Simulation summary

Formula  Symmetry  System  Method  Remark  Result  measured
AuSbSn2O6  Pmm2  -  GGA-PBE  -  volume 14.0 Å³ per atom  -
RhCo5Al6  P4/mmm  -  GGA-PBE  doubtful  density of states within about 0.4 eV of the Fermi level 0.412 states/eV per atom  -
Ta2Ag  I4/mcm  -  PET-OMat-S (machine-learned potential)  -  lowest optical phonon at the zone centre (negative if imaginary) 32.33 cm⁻¹  -
GeWO5  Pmma  +1% [100] uniaxial strain  GGA-PBE  -  lattice constant a 6.833 Å; lattice constant b 3.729 Å; lattice constant c 6.144 Å; density 7.137 g/cm³; mean distance to the nearest neighbour 1.899 Å; shortest distance from Ge to its first shell of neighbours 1.865 Å  -
Co (cobalt)  Fm-3m  -  GGA-PBE  -  bulk modulus 222 GPa  bulk modulus 182 GPa (300 K)
Ge5C  P3m1  -  SCAN  doubtful  density of states within about 0.2 eV of the Fermi level 0.065 states/eV per atom  -
CaZn2P2  P-3m1  ε_biax = +3% in the (10-10) plane, all other strains zero  GGA-PBEsol  -  mean distance to the nearest neighbour 2.527 Å; shortest distance from P to its first shell of neighbours 2.422 Å; longest distance from P to its first shell of neighbours 2.544 Å  -
ordered W0.5Mo0.5N  P3m1  +1.5% [0001] uniaxial strain  MACE-MPA-0 (machine-learned potential)  -  volume 11.9 Å³ per atom  -
Mo2RuCoSi2  Pmmm  biaxially strained by +2.4% in the (001) plane  GGA-PBE  -  density of states within about 0.2 eV of the Fermi level 0.694 states/eV per atom; energy relative to the unstrained cell 15.37 meV/atom; mean in-plane stress, positive in tension 6.468 GPa  -
Y4Ni9Ge5  R-3m  -  GGA-PBE  -  formation energy -0.56 eV per atom  -
In3Al2GaSe6  -  2D sheet, uniaxial strain εxx = +1.5%, x ∥ shortest lattice vector  GGA-PBE  -  energy relative to the unstrained cell 1.202 meV/atom; uniaxial stress, positive in tension 0.792 N/m  -
Ni3Sn3In  Cm  -  SevenNet-0 (machine-learned potential)  -  formation energy -0.23 eV per atom  -
Cd2ZnSTe2  Imm2  biaxially strained by -1% in the (001) plane  PBE+D3  -  volume 29.2 Å³ per atom  -
ordered CuCd0.5Zn0.5O2  Pm  -  SevenNet-l3i5 (machine-learned potential)  -  formation energy -0.75 eV per atom  -
Cd4S2SeTe  Cm  -3% biaxial strain in the (001) plane, other dimensions held  r²SCAN  -  hole mass (harmonic mean over directions) 0.343 m_e; mean in-plane stress, positive in tension -3.874 GPa  -
ordered Ge0.5Sn0.5SSe  -  2D sheet  LAK  -  electron affinity 5.44 eV  -
TiSiO4 (titanium orthosilicate)  F-43m  -  r²SCAN  -  volume 20.6 Å³ per atom  -
InAl2P2As  P3m1  under +1.12% shear between [1-100] and [11-20]  HSEsol  -  calculated band gap 1.30 eV  -
MnPtNi6  P4/mmm  -  revPBE  doubtful: it includes the strain energy of another functional's geometry  formation energy -0.09 eV per atom  -
Ga2AlP3  Imm2  -  GGA-PBE  without LO-TO splitting  highest zone-center phonon 424 cm⁻¹  -
NiFe  R-3m  -  GGA-PBEsol  -  density of states within about 0.2 eV of the Fermi level 0.911 states/eV per atom; mean Fermi velocity 3.434 10⁵ m/s; spin polarisation near the Fermi level -45.78 %; largest spin moment on one atom 2.379 μB; energy relative to the P-6m2 structure -2.37 meV/atom  NiFe (alloy, Fm-3m): ordered moment 2.6 μB (for Fe, neutron diffuse scattering)
GdPtSb  F-43m  -  r²SCAN  -  volume 24.3 Å³ per atom  -
Cd2Zn4S3Te3  Cm  biaxially strained by +1% in the (001) plane  Stillinger-Weber (force field)  -  energy relative to the unstrained cell 1.673 meV/atom; mean in-plane stress, positive in tension 1.045 GPa  -
body-centered cubic gold  -  -  r2SCAN+rVV10  -  density of states within about 0.2 eV of the Fermi level 0.270 states/eV per atom; elastic constant C11 153.0 GPa; elastic constant C12 162.6 GPa; elastic constant C44 60.51 GPa  -
LaAgAl3  I4mm  -  RPBE  -  calculated band gap 0.00 eV  -
BiSn  Fm-3m  under uniaxial strain of +2% in the [110] direction, other dimensions fixed  PBE+D3(BJ)  -  calculated band gap 0.00 eV  -
Pt3Ni3Sb2  P-4m2  -  r2SCAN+rVV10  -  density of states within about 0.2 eV of the Fermi level 0.866 states/eV per atom  -
Li4AsH  I41/a  -0.75% [001] uniaxial strain  PW91  -  electron effective mass 0.32 electron masses  -
Zn4Se3Te  -  sheet  HSE  doubtful  electron affinity 3.11 eV  -
HfTiN  Cmmm  +3% biaxial strain in the (001) plane  PET-MAD-S 1.6 (machine-learned potential)  -  volume 14.4 Å³ per atom  -
TaRuIrCo  Pmmm  +3.6% [010] uniaxial strain  GGA-PBE  -  lattice constant a 3.739 Å; lattice constant b 3.958 Å; lattice constant c 3.850 Å; density 15.54 g/cm³; mean distance to the nearest neighbour 2.683 Å; shortest distance from Co to its first shell of neighbours 2.683 Å  -
W2CoGa  Fm-3m  -  PET-OMat-S (machine-learned potential)  -  formation energy 0.38 eV per atom  -